{"compound": "LaIrAs", "space_group": "I4₁md, #109", "method": "PET-MAD-S 1.6 (machine-learned potential)", "formation energy from the elements [eV per atom]": -1.15}
{"compound": "TlAgS", "space_group": "P4/nmm, #129", "measured": "TlAgS (phase not stated): formation enthalpy = -73.3 kJ/mol, or -0.253 eV/atom (298 K, EMF)", "method": "rev-vdW-DF2", "formation energy from the elements [eV per atom]": -0.25}
{"compound": "KAu₂P", "space_group": "I4̄2d, #122", "method": "r²SCAN", "formation energy from the elements [eV per atom]": -0.43}
{"compound": "KRbBr₂F₂", "space_group": "Cmme, #67", "system": "2/2 superlattice", "method": "HSE", "formation energy from the elements [eV per atom]": -1.88}
{"compound": "Mg2LiY", "space_group": "P4/mmm", "system": "3 + 3 superlattice", "method": "MACE-MPA-0 (machine-learned potential)", "formation energy from the elements [eV per atom]": -0.07}
{"compound": "3R-CuCNS", "method": "revTPSS", "remark": "doubtful: it includes the strain energy of another functional's geometry", "formation energy from the elements [eV per atom]": 0.24}
{"compound": "Sr₂CdSi", "space_group": "Amm2, #38", "method": "WC", "remark": "doubtful: it includes the strain energy of another functional's geometry", "formation energy from the elements [eV per atom]": -0.40}
{"compound": "ScInNb₂O₈", "space_group": "P2, #3", "system": "1/1 superlattice", "method": "WC", "remark": "doubtful: it includes the strain energy of another functional's geometry", "formation energy from the elements [eV per atom]": -2.72}
{"compound": "Sr₂Y₂O₄IBr", "space_group": "P4mm, #99", "system": "2/2 superlattice", "method": "GGA-PBEsol", "formation energy from the elements [eV per atom]": -2.93}
{"compound": "Hf₂NiCu₃Ga₂", "space_group": "P3m1, #156", "method": "OFR2", "remark": "doubtful: it includes the strain energy of another functional's geometry", "formation energy from the elements [eV per atom]": -0.40}
{"compound": "Y3ZrIr2Rh2", "space_group": "P4mm", "system": "2 + 2 superlattice", "method": "MS2", "remark": "doubtful: it includes the strain energy of another functional's geometry", "formation energy from the elements [eV per atom]": -0.77}
{"compound": "HfZrTiRuN₄", "space_group": "P2/m, #10", "system": "1/1 superlattice", "method": "PET-MAD-S 1.6 (machine-learned potential)", "formation energy from the elements [eV per atom]": -1.37}
{"compound": "cubic barium zirconate", "space_group": "Pm3̄m, #221", "measured": "formation enthalpy = -1780 kJ/mol, or -3.689 eV/atom (298 K, Barin's thermochemical tables)", "method": "GGA-PBEsol", "formation energy from the elements [eV per atom]": -3.39}
{"compound": "Eu₂Ir₃Pt", "space_group": "R3̄m, #166", "method": "SOGGA", "formation energy from the elements [eV per atom]": -0.64}
{"compound": "NbVFe", "space_group": "P4/mmm, #123", "system": "1/1 superlattice", "method": "SevenNet-0 (machine-learned potential)", "formation energy from the elements [eV per atom]": -0.08}
{"compound": "Y₂Ni₂Cu₂ZnCd", "space_group": "Pm, #6", "system": "1/1 superlattice", "method": "GGA-PBEsol", "formation energy from the elements [eV per atom]": -0.25}
{"compound": "HfTaCr₄", "space_group": "F4̄3m, #216", "method": "MACE-MPA-0 (machine-learned potential)", "formation energy from the elements [eV per atom]": -0.12}
{"compound": "HfNbSi₂C₄", "space_group": "Pm, #6", "system": "2/2 superlattice", "method": "PET-MAD-S 1.6 (machine-learned potential)", "formation energy from the elements [eV per atom]": -0.16}
{"compound": "SrHgBi", "space_group": "P6₃mc, #186", "method": "optB88-vdW", "remark": "doubtful: it includes the strain energy of another functional's geometry", "formation energy from the elements [eV per atom]": -0.56}
{"compound": "HfZrAl", "space_group": "C2/m, #12", "system": "2/2 superlattice", "method": "r2SCAN-L", "remark": "doubtful: it includes the strain energy of another functional's geometry", "formation energy from the elements [eV per atom]": -0.27}
{"compound": "AgGaSeS", "space_group": "P4̄m2, #115", "system": "2/2 superlattice", "method": "SevenNet-0+D3(BJ) (machine-learned potential)", "formation energy from the elements [eV per atom]": -0.48}
{"compound": "MoWPt₄Pd₄", "space_group": "P2₁/m, #11", "system": "2/2 superlattice", "method": "WC", "remark": "doubtful: it includes the strain energy of another functional's geometry", "formation energy from the elements [eV per atom]": -0.23}
{"compound": "YLuLa6O2", "space_group": "Pmma", "system": "2 + 2 superlattice", "method": "GGA-PBEsol", "formation energy from the elements [eV per atom]": -1.18}
{"compound": "Ba₂La₂Cu₂Se₃S₃", "space_group": "Pm, #6", "system": "1/1 superlattice", "method": "HSE", "formation energy from the elements [eV per atom]": -1.87}